{"formula": "Ca₄HgO₅", "sg": "I4/m", "xc": "HSE06", "theoretical electronic band gap [eV]": 2.4}
{"formula": "Tl2Pb2S3", "sg": "C2/m", "case": "+2% biaxial strain in the (001) plane", "xc": "LDA (VWN)", "theoretical electronic band gap [eV]": 0.4}
{"formula": "ordered Sc₀.₅Al₀.₅N", "sg": "P4̄m2", "case": "+1% (110) biaxial strain", "xc": "r²SCAN", "theoretical electronic band gap [eV]": 2.5}
{"formula": "YIr₂Al₃", "sg": "P6/mmm", "xc": "HSE06", "theoretical electronic band gap [eV]": 0.0}
{"formula": "monoclinic Cu₂GeS₃", "sg": "Cc", "case": "(001) in-plane biaxial strain of +1.5%, no out-of-plane cell relaxation", "xc": "r2SCAN+D3(BJ)-ATM", "theoretical electronic band gap [eV]": 0.4, "experiment": "unstrained Cu2GeS3 (Cc): band gap = 1.59 eV (exciton photoluminescence)"}
{"formula": "Al₄NP₂Sb", "sg": "P4̄m2", "xc": "r2SCAN+SOC", "theoretical electronic band gap [eV]": 0.5}
{"formula": "CdAlSbSe", "sg": "R3m", "case": "-1% biaxial strain in the (0001) plane", "xc": "evGW0@r2SCAN", "theoretical electronic band gap [eV]": 1.5}
{"formula": "HfPtS2Se2", "sg": "C2/m", "xc": "r2SCAN+rVV10", "theoretical electronic band gap [eV]": 0.3}